RbCaF$_3$ in Pm$\bar{3}$m was studied in GW (G0W0@PBE), where its calculated minimum direct band gap equals 10.18 eV. Experiment gives it a band gap of 10.9 eV.
ordered Mg$_{0.75}$Zn$_{0.25}$O in Pm$\bar{3}$m (shear strain of +1.2% between the [001] and [110] directions) was studied in RPBE, where its calculated minimum direct band gap equals 3.005 eV.
Within PBE+D4, AgI in F$\bar{4}$3m ((001) plane strained biaxially by +1.5%) is found to have a calculated minimum direct band gap of 1.308 eV. In the lab, unstrained AgI (zincblende, F-43m) shows a band gap of 2.8 eV.
Within DFT (r2SCAN), ordered KGeP$_{0.5}$Sb$_{0.5}$ in P3m1 (remark: doubtful: the gap is so narrow that the bands may be crossed or inverted) is found to have a calculated minimum direct band gap of 0.096 eV.
Within GW (G0W0@PBE), PbMg$_5$S$_3$Se$_3$ in Cm (under 8 GPa) is found to have a calculated minimum direct band gap of 2.920 eV.
InGa$_3$Al$_2$N$_6$ in Cm (+1% uniaxial deformation along [010]) was studied in HSE06@PBE, where its calculated minimum direct band gap equals 3.026 eV.
Within hybrid DFT (HSE06), ZnTe in R3m is found to have a calculated minimum direct band gap of 2.392 eV. Experimentally, ZnTe (cubic, F-43m) has a band gap of 2.26 eV (300 K).
Within DFT (r2SCAN), GaAlBN$_3$ in P3m1 is found to have a calculated minimum direct band gap of 3.792 eV.
Within GLLB-SC, SnSi$_5$C$_6$ in P3m1 is found to have a calculated minimum direct band gap of 3.270 eV.
Within DFT (r2SCAN), ordered BaZr$_{0.5}$Ti$_{0.5}$O$_3$ in P4/mmm (initial symmetry P4/mmm) is found to have a calculated minimum direct band gap of 2.437 eV.
ordered ZnSe$_{0.5}$Te$_{0.5}$ in P3m1 was studied in HSE06@PBE, where its calculated minimum direct band gap equals 1.230 eV. Experimentally, ZnSe0.5Te0.5 (alloy, F-43m) has a band gap of 2.3 eV.
Within MS2, ScAlO$_3$ in R3c is found to have a calculated minimum direct band gap of 5.392 eV.
Ta$_3$SbO$_{10}$ in P4mm was studied in hybrid DFT (HSE06), where its calculated minimum direct band gap equals 3.114 eV.
A sheet of CoIrCl6 (+1.5% biaxial strain in its plane) was studied in HSE03, where its calculated minimum direct band gap equals 2.175 eV.
Sn6SiO8 in P63mc (+0.5% uniaxial strain along [0001]) was studied in DFT (PBE), where its calculated minimum direct band gap equals 1.877 eV.
Within HSE06@PBE, Si$_2$GeO$_6$ in C222 (+1.6% uniaxial deformation along [100]) is found to have a calculated minimum direct band gap of 6.641 eV.